Simulation summary

With PBEsol, we obtain for Mo2 Si1 (P4/nmm, no. 129) a density of states within about 0.2 eV of the Fermi energy of 0.749 states/eV per atom, an orientationally averaged unscreened plasma frequency of 3.976 eV, an ab-plane unscreened plasma frequency of 4.560 eV, a c-axis Drude plasma frequency of 2.415 eV, a product of resistivity and electron mean free path, averaged over directions of 11.75 10⁻¹⁶ Ω m² and a resistivity–mean free path product in the basal plane of 9.413 10⁻¹⁶ Ω m². With r2SCAN, we obtain for Pd2AuIn4 (C2/m) a bulk modulus K of 89 GPa. With HISS, we obtain for In6 Ir1 (P4/mmm, no. 123) (+1.5% biaxial strain in the (110) plane) an E_strained − E_unstrained of 3.025 meV per atom and a half-trace of the in-plane stress tensor (compression negative) of 1.119 GPa. Calculations on Au1 Nb1 (P21/m, no. 11) with PET-OMAD-S (machine-learned potential) yield a Hill-averaged shear modulus GH of 22.91 GPa, an E_Hill of 65.81 GPa, a Poisson's ratio (Hill) of 0.436, a longitudinal wave speed cL in a polycrystal of 3.800 km/s, a polycrystalline transverse sound velocity of 1.279 km/s and a Debye temperature from elastic wave velocities of 167.8 K. With EAM (force field), we obtain for Cu1 Pt5 (P-62m, no. 189) a lowest zone-centre optic mode frequency (negative when imaginary) of 75.35 cm-1. Calculations on MnTiF6 (Fm-3m) (-2% uniaxial strain along [111]) with HSE06 yield a highest spin magnetic moment among all atomic sites of 4.472 μB, an E_strained − E_unstrained of 0.818 meV per atom and a uniaxial stress σ (positive in tension) of -0.811 GPa. Calculations on Co1 Si1 Ta4 (I422, no. 97) (-0.8% uniaxial strain along [110]) with r2SCAN yield a theoretical band gap of 0.00 eV. Calculations on Co2 Mo1 Ta1 W2 (Fmm2, no. 42) with HSE06 yield a cell volume per atom of 14.1 Å³ per atom. Calculations on C5 Cr1 Si3 Ti1 (P3m1, no. 156) (+1% biaxial strain in the (0001) plane) with r2SCAN yield a net spin moment of 0.20 μB/atom. With r2SCAN, we obtain for RuRh3Au4 (C222) a density of states within about 0.4 eV of the Fermi energy of 1.304 states/eV per atom, a Hill-averaged shear modulus GH of 56.34 GPa, an E_Hill of 155.4 GPa, a largest normal-mode wavenumber at the simulation cell's Brillouin-zone center of 201.5 cm-1, a mixing energy relative to RhAu and RuAu in the I41/amd structure of 37.56 meV per atom and a Poisson's ratio (Hill) of 0.379. With HSE06, we obtain for Al4 Pt2 Ru1 (R-3m, no. 166) a lowest zone-centre optic mode frequency (negative when imaginary) of 98.79 cm-1. With r2SCAN, we obtain for Nb2 Ru1 Ti2 (R-3m, no. 166) a density of 7.734 g/cm3, a ⟨dNN⟩ of 2.583 Å, a unit cell dimension a of 4.608 Å, a lattice constant c of 13.40 Å, a mean nearest-neighbour (NN) distance of titanium for a coordination number of 4 of 2.677 Å and a mean nearest-neighbour (NN) distance of niobium for a coordination number of 4 of 2.773 Å. Calculations on Mg2Y3Sc (P4/mmm) (-3% uniaxial strain along [100]) with PET-OMAD-S (machine-learned potential) (remark: without LO-TO splitting) yield an ω_max(Γ) of 222 cm-1. With r2SCAN, we obtain for Cu2 Hg1 Se4 Si1 (I-42m, no. 121) (-1.5% biaxial strain in the (001) plane) an E_strained − E_unstrained of 2.332 meV per atom and a half-trace of the in-plane stress tensor (compression negative) of -1.126 GPa. In experiments on unstrained CaMoO4 (I41/a), the static permittivity is 10.8 (ceramic, microwave frequency). With PBEsol, we obtain for powellite (CaMoO4) (-1% biaxial strain in the (001) plane) an ε(0) of 11.8. With HSE06+D3, we obtain for I1 Se1 Y1 (Pmmn, no. 59) a lowest zone-centre optic mode frequency (negative when imaginary) of 41.39 cm-1. Calculations on Ag3NbS2TeSe (Cm) (+2% biaxial strain in the (001) plane, other dimensions held) with vdW-DF3-opt1 yield a theoretical band gap of 1.21 eV. With MACE-MPA-0 (machine-learned potential), we obtain for C40 TaGe2 (remark: without LO-TO splitting) an ω_max(Γ) of 238 cm-1. Calculations on Nb1 S4 Y1 (C2/c, no. 15) with r2SCAN yield an E_form of -1.57 eV/atom. Calculations on Al2 As5 In4 P1 (P3m1, no. 156) with r2SCAN yield a cell volume per atom of 26.1 Å³ per atom. Calculations on O3 Pd1 Sr1 (P63mc, no. 186) with MS1 yield a hole effective mass mh* harmonically averaged over directions of 2.509 m0. Calculations on C4 Hf1 Si2 W1 (P3m1, no. 156) with MS-PBEl yield an E_form of 0.14 eV/atom. Calculations on Au3 Ni1 (P4/mmm, no. 123) with PBEsol+DMFT yield a maximum dynamically screened moment of a d shell in the paramagnetic state of 0.367 μB, a maximum instantaneous local moment of a d shell of 1.002 μB and a quasiparticle mass enhancement of 1.991. With optB88-vdW, we obtain for C4 Hf1 Nb1 Si2 (P3m1, no. 156) (-1.5% biaxial strain in the (0001) plane) a cell volume per atom of 12.6 Å³ per atom. Calculations on Br2 Cu1 F2 K2 (C2/m, no. 12) with HISS (remark: doubtful) yield a hole effective mass mh* harmonically averaged over directions of 1.172 m0. Calculations on In3NP2 (P63mc) with r2SCANh yield a theoretical direct gap Eg,dir of 0.197 eV. Calculations on Al1 Au2 Pt1 (I4/mcm, no. 140) with MACE-MPA-0 (machine-learned potential) yield an E_form of -0.37 eV/atom. Experimentally, unstrained GaAs (F-43m) has a volume of 22.59 Å³/atom (diffraction). Calculations on ZB GaAs (+3% uniaxial strain along [001]) with PBEsol yield a cell volume per atom of 22.9 Å³ per atom. As measured, Ge2 N2 O1 (phase not stated) has a refractive index of 1.8 (film, GeO2 layer nitrided by long ammonia anneal). Calculations on Ge2 N2 O1 (Cmc21, no. 36) (-1% uniaxial strain along [010]) with PBEsol yield a lowest zone-centre optic mode frequency (negative when imaginary) of 135.9 cm-1, a ⟨ε∞⟩ of 4.167 and a long-wavelength index of refraction (isotropic average) of 2.041. Calculations on CsIF6 (R-3) with LDA yield an elastic stiffness c33 of 55.83 GPa, an elastic stiffness c44 of 2.82 GPa, a Poisson's ratio (Hill) of 0.351, a longitudinal wave speed cL in a polycrystal of 2.876 km/s, a polycrystalline transverse sound velocity of 1.377 km/s and a Debye temperature from elastic wave velocities of 181.6 K. With LDA, we obtain for H2As2ZrO6 (P-3) a ⟨ε∞⟩ of 3.807, a long-wavelength index of refraction (isotropic average) of 1.951 and a linear birefringence (e-ray index minus o-ray index) of -0.105. Calculations on Al2 Cu3 Ir1 (Cmmm, no. 65) with r2SCAN (remark: without LO-TO splitting) yield an ω_max(Γ) of 357 cm-1.